Computed values

When Ag2 Te4 Ti1 Zn1 (I4̄, No. 82) is calculated with GGA-PBEsol, the formation energy from the elements is -0.25 eV atom⁻¹.
When O1 Sb2 Se2 (Cmc2₁, No. 36) is calculated with r²SCAN+D3(BJ)-ATM (remark: doubtful: it includes the strain energy of another functional's geometry), the formation energy from the elements is -0.54 eV atom⁻¹.
When As2 B2 Ga2 P1 Sb1 (P2, No. 3) is calculated with HSE06, the formation energy from the elements is 0.00 eV atom⁻¹.
When MgPb2SnSe4 (C2/m) is calculated with HSE06, the formation energy from the elements is -0.72 eV atom⁻¹.
When MgTlAsCl6 (P312) is calculated with rVV10+SOC, the formation energy from the elements is -1.31 eV atom⁻¹.
When Ba2Y2LiAg3 (I4mm) is calculated with r²SCAN, the formation energy from the elements is -0.17 eV atom⁻¹.
We ran WC on Hf1 In1 Li1 Pt1 (F4̄3m, No. 216) and found that its formation energy from the elements is -0.75 eV atom⁻¹.
When Ba2 N2 Ni1 (Fmmm, No. 69) is calculated with HSE06, the formation energy from the elements is -0.53 eV atom⁻¹.
We ran LDA on Au1 Cu4 Sc1 (F4̄3m, No. 216) and found that its formation energy from the elements is -0.34 eV atom⁻¹.
We ran optB86b-vdW on Ag2 Cd1 Ge1 S2 Se2 (Fmm2, No. 42) (remark: doubtful: it includes the strain energy of another functional's geometry) and found that its formation energy from the elements is -0.31 eV atom⁻¹.
When Ga2 Mg1 N4 Si1 (I4̄2m, No. 121) is calculated with RPA@r²SCAN, the formation energy from the elements is -0.95 eV atom⁻¹.
When Ga1 Sb1 (P4₂/mnm, No. 136) is calculated with GGA-PBEsol, the formation energy from the elements is -0.04 eV atom⁻¹. Experiment gives Ga1 Sb1 (F-43m) a formation enthalpy of -41.9 kJ/mol, or -0.217 eV per atom.